Computed values

PET-OMat-S (machine-learned potential) gives NiCuAl (space group F-43m) a softest optical mode frequency at q = 0 (negative if unstable) of 197.2 cm⁻¹.
PBE predicts that monoclinic Al4GaInN6 (space group Cm) (-3% biaxial (010) strain at constant perpendicular cell length) has a CBM effective mass of 0.28 m_0.
PBE predicts that LiIn (space group Pm-3m) (remark: doubtful) has an average DOS within approximately ±0.2 eV of the Fermi level of 0.316 states/eV per atom and a ⟨vF⟩ of 12.18 10⁵ m/s.
PBEsol gives monoclinic VTiHf2O8 (space group Cm) (+1.2% isotropic strain within the (001) plane) an atomic volume of 13 A^3/atom.
optB88-vdW predicts that 1T-TiSe2 (space group P-3m1) (P = 3 GPa) has a softest optical mode frequency at q = 0 (negative if unstable) of 140.3 cm⁻¹.
LDA gives a 2D slab of GaS (isotropic in-plane strain of +4.8%) an ionization energy of 6.1 eV.
LDA gives inverse Heusler Mn2CoAl (space group F-43m) (on the lattice of Mn2CoSi) (remark: doubtful) a magnetization M of 0.5 μB/atom. As measured, unstrained Mn2CoAl (F-43m) has a saturation moment per atom of 0.4875 μB (polycrystal, 5 K, SQUID).
PBEsol gives tetragonal SnO2 (space group I-42d) a density of 3.796 g/cc, a mean nearest-neighbor separation of 1.955 Å, an a-axis length of 5.791 Å, a c of 7.863 Å and a mean distance d_avg of the 2 nearest atoms from the O site of 1.955 Å. In the lab, SnO2 (cassiterite, P42/mnm) shows a density of 6.992 g/cm³ (299 K, X-ray diffraction).
PBEsol predicts that rhombohedral NiMn (space group R-3m) (remark: doubtful) has a formation enthalpy of 0.1 eV/atom.
PBEsol predicts that monoclinic IrCS4 (space group P2_1/c) (+1.5% axial strain along [100] at fixed cross-section) has an average DOS within approximately ±0.4 eV of the Fermi level of 0.141 states/eV per atom, an energy difference ΔE with respect to the unstrained lattice of 1.724 meV per atom and a uniaxial tensile stress (negative in compression) of 2.152 GPa.
PET-MAD-S 1.6 (machine-learned potential) gives trigonal AlGa4InN6 (space group P3m1) ([0001] axis strained uniaxially by -3%) an energy difference ΔE with respect to the unstrained lattice of 11.03 meV per atom and a uniaxial tensile stress (negative in compression) of -9.794 GPa.
PBEsol gives tetragonal Hg3PbSeTe3 (space group P4/mmm) (lattice fixed to that of CdHg3SeTe3) (remark: doubtful) an average DOS within approximately ±0.2 eV of the Fermi level of 0.426 states/eV per atom.
PBE+U predicts that Mn2Te3O9 (space group P63/m) has a calculated k-mesh bandgap (can be wider than the actual bandgap, values under 0.1 eV given as 0) of 0.00 eV.
SevenNet-0 (machine-learned potential) gives GaAlBi2 (space group P-4m2) (+1.5% shear strain between [100] and [001]) an energy difference ΔE with respect to the unstrained lattice of 0.289 meV per atom and a σ_shear of 0.182 GPa.
r2SCAN gives tetragonal HgCu2Br4 (space group I-42m) a harmonic average of the effective mass of holes over crystal directions of 0.545 m_0, a G_Hill of 6.46 GPa, a Young's modulus (Voigt–Reuss–Hill average) of 17.48 GPa, a stiffness matrix element C11 of 27.81 GPa and a stiffness matrix element C12 of 21.11 GPa.
PBE+D3(BJ) predicts that hexagonal SiIn (space group P6_3mc) (remark: doubtful: it includes the strain energy of another functional's geometry) has a formation enthalpy of 0.5 eV/atom.
WC gives IrCo (space group R-3m) (-2.4% biaxial strain in the (0001) plane, other dimensions held) a magnetization M of 0.0 μB/atom.
LDA gives trigonal Sn2W2Se3Te5 (space group P3m1) (remark: doubtful: it includes the strain energy of another functional's geometry) a formation enthalpy of -0.1 eV/atom.
WC predicts that rhombohedral Cd3Cu2P10 (space group R3m) ([1-100] axis strained uniaxially by +0.5%) has a harmonic average of the effective mass of holes over crystal directions of 0.306 m_0.
PBE predicts that trigonal BiIn2Ag2 (space group P3m1) has a density of 8.508 g/cc, a mean nearest-neighbor separation of 2.948 Å, an a-axis length of 4.775 Å, a c of 12.93 Å and a mean first-shell distance at the Ag site of 3.067 Å.
PBEsol predicts that trigonal NbSi2C3 (space group P3m1) (lattice fixed to that of TiSi2C3) (remark: doubtful: the average over energy may be far from the value at the Fermi level itself, and can even change the other way) has an average DOS within approximately ±0.4 eV of the Fermi level of 0.273 states/eV per atom.
PBEsol predicts that cubic Ni3Y (space group Pm-3m) has an atomic volume of 14 A^3/atom. In the lab, Ni3Y (R-3m) shows a volume of 14.57 Å³/atom (diffraction).
PBEsol gives orthorhombic GaAlInScN4 (space group Imma) an atomic volume of 10 A^3/atom.
PBE predicts that strontiofluorite (SrF2) (+0.5% isotropic strain within the (110) plane) (remark: without LO-TO splitting) has a highest Γ-point phonon frequency of 270 cm⁻¹. When unstrained SrF2 (fluorite, Fm-3m) is measured, the highest zone-centre phonon is 383 cm⁻¹ (300 K).
PBE+D3(BJ) gives layered perovskite TiLaLiO4 (-0.75% isotropic strain within the (001) plane) an energy difference ΔE with respect to the unstrained lattice of 0.545 meV per atom and a mean in-plane normal stress in the tension-positive convention of -0.980 GPa.
PBEsol predicts that orthorhombic SnZrSr2O6 (space group Amm2) has an atomic volume of 14 A^3/atom.
PBE predicts that trigonal YLuO3 (space group P3m1) has a Debye temperature derived from elastic moduli of 324.4 K.
PET-OMat-S (machine-learned potential) predicts that D019 GaFe3 has a formation enthalpy of -0.1 eV/atom.
HSE06@PBE predicts that trigonal GaBP2 (space group P3m1) (+2% axial strain along [0001] at fixed cross-section) has a calculated E_gap of 1.0 eV.
SevenNet-0 (machine-learned potential) predicts that orthorhombic Hf2SrBaO6 (space group Amm2) (+2% isotropic strain within the (001) plane) has an atomic volume of 15 A^3/atom.
PBEsol gives CuPt-ordered Ga2PAs (space group R3m) (+2% isotropic strain within the (0001) plane) an a-axis length of 4.000 Å, a c of 19.06 Å, a density of 4.628 g/cc, a mean nearest-neighbor separation of 2.397 Å, a shortest bond length from Ga to its first coordination sphere of 2.358 Å and a maximum distance from Ga to its first-shell neighbors of 2.451 Å.
PBE gives trigonal Ga3NPAs (space group P3m1) (+2.4% isotropic strain within the (11-20) plane) an ε⊥ (normal to the (11-20) plane) of -1.773 %.